Calculated properties

* antifluorite Li<sub>2</sub>O, +1.5% uniaxial deformation along [001]: rigid-ion Morse (force field) energy relative to the unstrained cell 0.637 meV/atom, uniaxial stress, positive in tension 1.679 GPa
* Cs<sub>4</sub>Mg<sub>2</sub>Zn<sub>2</sub>As<sub>3</sub>P (Fmm2, No. 42): PET-MAD-S 1.6 (machine-learned potential) volume 29.1 Å³ per atom
* hexagonal diamond Si (P6<sub>3</sub>/mmc, No. 194), [1-100], [0001] shear strain component = +3%: r²SCAN lowest optical phonon at the zone centre (negative if imaginary) 108.8 cm⁻¹
* CrCu<sub>4</sub>In intermetallic (F-43m, No. 216): PET-OMat-S (machine-learned potential) bulk modulus 105 GPa
* TiNb2Mn3 (P4/mmm): GGA-PBEsol lowest optical phonon at the zone centre (negative if imaginary) 98.57 cm⁻¹
* WRh intermetallic (Pmma, No. 51): GGA-PBEsol resistivity at 300 K 11.0 μΩ cm
* SnGe3C2 (P3m1): r²SCAN lowest optical phonon at the zone centre (negative if imaginary) 70.85 cm⁻¹
* ordered Ge<sub>0.5</sub>Si<sub>0.5</sub>C (P-6m2, No. 187), +0.5% uniaxial deformation along [1-100]: revPBE0 calculated band gap 2.92 eV
* Ba<sub>2</sub>PBr (R-3m, No. 166): PET-OMat-S (machine-learned potential) (remark: without LO-TO splitting) top optical phonon 210 cm⁻¹
* aluminum scandium indium nitride AlSc<sub>2</sub>In<sub>3</sub>N<sub>6</sub> (P3m1, No. 156): GGA-PBEsol shear modulus (Hill average) 115.0 GPa, Young's modulus (Hill average) 289.7 GPa, elastic constant C11 376.9 GPa, elastic constant C12 128.7 GPa, elastic constant C13 100.7 GPa
* InSbO<sub>4</sub> (P2<sub>1</sub>/c, No. 14): HSE calculated band gap 2.83 eV
* Al5N4As (I-4m2): r²SCAN (remark: without LO-TO splitting) top optical phonon 759 cm⁻¹
* CaAgSeCl (R-3m, No. 166): TASK hole mass (harmonic mean over directions) 0.938 m_e
* Li<sub>3</sub>Au<sub>3</sub>HF<sub>5</sub> (Cm, No. 8): r²SCAN (remark: doubtful) hole mass (harmonic mean over directions) 1.831 m_e
* Al<sub>2</sub>BPAs<sub>2</sub> (P3m1, No. 156), under biaxial strain of -0.5% in the (0001) plane: PBEsol on HSE06 bands + spin-orbit coupling electron mobility at 300 K (mean over directions) 717.3 cm²/(V s), electron mobility at 300 K (in the strained plane, on average) 966.6 cm²/(V s), electron mobility at 300 K (normal to the strained plane) 218.5 cm²/(V s), hole mobility at 300 K (mean over directions) 406.6 cm²/(V s), hole mobility at 300 K (in the strained plane, on average) 531.8 cm²/(V s), hole mobility at 300 K (normal to the strained plane) 156.0 cm²/(V s)
* Cr<sub>5</sub>Pb intermetallic (Cmmm, No. 65): GGA-PBEsol (remark: doubtful) density 9.616 g/cm³, mean distance to the nearest neighbour 2.458 Å, lattice constant a 4.275 Å, lattice constant b 12.48 Å, lattice constant c 3.023 Å, mean distance from the Cr site to its first shell of neighbours 2.678 Å
* MnCo2Al (Fm-3m): RPA@PBEsol (remark: doubtful: it includes the strain energy of another functional's geometry) energy of formation -0.31 eV per atom [experiment: MnCo2Al (alloy, Pm-3m): formation enthalpy = -110.4 kJ/mol (298 K, high-temperature direct synthesis calorimetry)]
* magnesium molybdenum aluminum carbide MgMo<sub>4</sub>AlC<sub>2</sub> (P-6m2, No. 187): r²SCAN density 6.918 g/cm³, mean distance to the nearest neighbour 2.297 Å, lattice constant a 3.037 Å, lattice constant c 13.79 Å, mean distance from the Mo site to its 3 nearest neighbours 2.109 Å
* yttrium tin aluminum carbide Y<sub>2</sub>SnAlC (P4/mmm, No. 123): r²SCAN density of states within about 0.2 eV of the Fermi level 0.464 states/eV per atom
* MgRhSb (F-43m): HSE bulk modulus 109 GPa
* RbVOBr<sub>3</sub>Cl (P1, No. 1): WC (remark: doubtful: it includes the strain energy of another functional's geometry) energy of mixing from RbVOBr4 and RbVOCl4 in the C2 structure -0.566 meV/atom
* TiNi3Li2 (P4/mmm), on the lattice of TiNi3Zn2: r²SCAN mean distance to the nearest neighbour 2.496 Å, mean distance from the Li site to its 12 nearest neighbours 2.602 Å
* TeP<sub>2</sub>O<sub>6</sub>F<sub>2</sub> (P-3, No. 147): SevenNet-0+D3(BJ) (machine-learned potential) lowest optical phonon at the zone centre (negative if imaginary) -74.44 cm⁻¹
* KCdF<sub>2</sub>Br (P4/mmm, No. 123): r²SCAN energy of formation -2.22 eV per atom
* calcium bismuth titanium oxide CaBi<sub>2</sub>TiO<sub>6</sub> (R3, No. 146): PBEsol+U volume 14.0 Å³ per atom
* bismuth antimonide BiSb (R3m, No. 160): LDA (remark: doubtful: it includes the strain energy of another functional's geometry) energy of mixing from Bi and Sb in the R-3m structure -2.895 meV/atom
* Au<sub>2</sub>ZnGeTe<sub>2</sub>Se<sub>2</sub> (P1, No. 1): HSE calculated smallest direct gap 1.927 eV
* Ti2NiAl3 (R-3m): MS-B86bl density of states within about 0.2 eV of the Fermi level 0.955 states/eV per atom
* NH<sub>4</sub>At (Imm2, No. 44), under biaxial strain of -2% in the (001) plane: HSE calculated band gap 3.92 eV
* CuAu-ordered Ga<sub>0.5</sub>Al<sub>0.5</sub>N: BLYP (remark: doubtful: it includes the strain energy of another functional's geometry) energy of formation -0.93 eV per atom
* 3R graphite (C), +1% uniaxial deformation along [11-20]: rVV10 (remark: without LO-TO splitting) top optical phonon 1526 cm⁻¹ [experiment: unstrained C (diamond, Fd-3m): highest zone-centre phonon = 1332 cm⁻¹ (single crystal, Raman)]
* CoAuIn4 (P4/mmm): r2SCAN+rVV10 density of states within about 0.2 eV of the Fermi level 0.554 states/eV per atom